[r2SCAN+SOC] Ag₅BiF₈ (space group C2/m) (remark: doubtful: it includes the strain energy of another functional's geometry): E_form = -1.46 eV per atom
[GGA-PBEsol] Ti2VAl2 (space group Amm2): average volume per atom = 15.1 Å^3/atom
[GGA-PBEsol] KGeP (space group P63mc) (remark: without LO-TO splitting): highest phonon wavenumber at q = 0 (without LO–TO splitting) = 359 1/cm
[HSE] ZnSiSe₃ (space group R3̄): lowest optical phonon frequency at Γ (imaginary shown as negative) = 65.45 1/cm
[DD-r2SCANH] RbPbTlBr₆ (space group P312), (112̄0) in-plane biaxial strain of +0.75%: calculated minimum direct band gap = 3.588 eV
[MACE-MPA-0 (machine-learned potential)] BaLaCuO₄ (space group I4mm): average volume per atom = 14.7 Å^3/atom
[SOGGA] CsPbBr₃ (space group Cmcm): average volume per atom = 36.8 Å^3/atom [experiment: CsPbBr3 (Pnma): volume = 39.83 Å³/atom (diffraction)]
[r2SCAN+rVV10] CoBiSe (space group Pmn2₁): near-Fermi-level density of states (DOS, window half-width ≈ 0.2 eV) = 0.310 states/eV per atom